Computed values

La2CrAlO6 (R-3, rhombohedral) by DFT (PBE) => calculated band gap 1.81 eV
L12 Pd3Fe (Pm-3m, cubic), +2.4% biaxial strain in the (001) plane by r2SCAN meta-GGA => density of states within about 0.2 eV of the Fermi level 0.657 states/eV per atom, mean Fermi velocity 3.767 10⁵ m/s, spin polarisation near the Fermi level -48.33 %, largest spin moment on one atom 3.537 μB [experiment: unstrained Pd3Fe (Pm-3m): ordered moment 3 μB (for Fe, neutron diffraction)]
Mo2NbN3 (Immm) by DFT (PBE) => calculated band gap 0.00 eV
SrAl2Si2 (P-3m1, trigonal), +2% uniaxial strain along [0001] by r2SCAN meta-GGA => volume 23.0 Å³ per atom